DFT results

MACE-MPA-0 (machine-learned potential) run on rhombohedral HfZrC2 (R-3m) finished: V/N = 12.9 Å3/atom
MACE-MPA-0 (machine-learned potential) run on SiGe (R-3m), +1.5% biaxial strain in the (0001) plane finished: V/N = 22.2 Å3/atom
WC run on GaN, +1% [1-100] uniaxial strain finished: V/N = 11.5 Å3/atom; vs experiment: unstrained GaN (P63mc): volume = 11.52 Å³/atom (diffraction)
PBEsol run on rhombohedral BaAg2Pb (R-3m) finished: V/N = 28.8 Å3/atom
PBE run on orthorhombic FeRh3Pb5 (Fmmm) finished: V/N = 21.7 Å3/atom
PBE run on L12 MnNi3 (Pm-3m) finished: V/N = 11.3 Å3/atom; vs experiment: volume = 11.60 Å³/atom (diffraction)
rev-vdW-DF2 run on Ba2YNbO6 (Fm-3m), -1% biaxial strain in the (111) plane finished: V/N = 15.2 Å3/atom; vs experiment: unstrained Ba2YNbO6 (Fm-3m): volume = 14.99 Å³/atom (diffraction)
PBEsol run on cubic Ba2YTaS6 (Fm-3m), external pressure of 4 GPa finished: V/N = 23.9 Å3/atom
PBEsol run on Ba2ZrSnO6 (Fm-3m), at 6 GPa finished: V/N = 13.8 Å3/atom
PW91 run on rhombohedral Hg2SSe (R-3m) finished: V/N = 23.2 Å3/atom
MACE-MPA-0 (machine-learned potential) run on trigonal Ni3AuSn2 (P-3m1) finished: V/N = 15.2 Å3/atom
r2SCAN+rVV10 run on Cu2NiBi (Fm-3m) finished: V/N = 14.9 Å3/atom
PBEsol run on orthorhombic MoAg (Cmmm), +1.5% [100] uniaxial strain finished: V/N = 15.8 Å3/atom
SevenNet-l3i5 (machine-learned potential) run on TaNbO4 (P21/c), +1.2% biaxial strain in the (100) plane finished: V/N = 12.3 Å3/atom
PBEsol run on PbHg3S4 (R3m) finished: V/N = 27.5 Å3/atom
MACE-MPA-0 (machine-learned potential) run on tetragonal Tl2Sn2H5Br (P4/mmm), external pressure of 1 GPa finished: V/N = 20.4 Å3/atom
r2SCAN+rVV10 run on pyrochlore Lu2Zr2O7 (Fd-3m) finished: V/N = 12.7 Å3/atom
PBE+D3(BJ) run on monoclinic AsPN2Br4 (Cm) finished: V/N = 28.3 Å3/atom
CHGNet 0.3.0 (machine-learned potential) run on monoclinic Ta5SbAs3 (Cm), under biaxial strain of -1% in the (001) plane finished: V/N = 19.5 Å3/atom
PBEsol run on monoclinic CdZn3Se2Te2 (Pm), under biaxial strain of +2.4% in the (001) plane finished: V/N = 27.2 Å3/atom
PET-OMat-S (machine-learned potential) run on tetragonal LaMnCuGe2 (I-4m2) finished: V/N = 18.9 Å3/atom
PBE run on rhombohedral LiPt2In3 (R3m) finished: V/N = 21.8 Å3/atom
r2SCAN run on orthorhombic In2Sb2Se3Te3 (Imm2) finished: V/N = 28.5 Å3/atom
SevenNet-0 (machine-learned potential) run on orthorhombic Na2TaNbO6 (Amm2) finished: V/N = 17.2 Å3/atom
GFN1-xTB (tight binding) run on Mo4SSe7 (Cm), at 1 GPa finished: V/N = 19.5 Å3/atom
PBEsol run on trigonal Ge2Si3C5 (P3m1), under biaxial strain of -3% in the (0001) plane finished: V/N = 10.5 Å3/atom
r2SCAN+D3(BJ) run on RbMg2AsSe (I-4m2) finished: V/N = 31.4 Å3/atom
PBE+U run on Li3FeB3O7 (P-1) finished: V/N = 10.0 Å3/atom
r2SCAN run on monoclinic ZrMo3N4 (P2/m) finished: V/N = 10.5 Å3/atom
GFN1-xTB (tight binding) run on monoclinic Ga2AsP (Cm), -2% [001] uniaxial strain finished: V/N = 22.9 Å3/atom
PET-MAD-S 1.6 (machine-learned potential) run on tetragonal Ag2AlGaTe4 (I-4) finished: V/N = 30.7 Å3/atom
r2SCAN+rVV10 run on trigonal Bi4GeTe7 (P-3m1) finished: V/N = 33.6 Å3/atom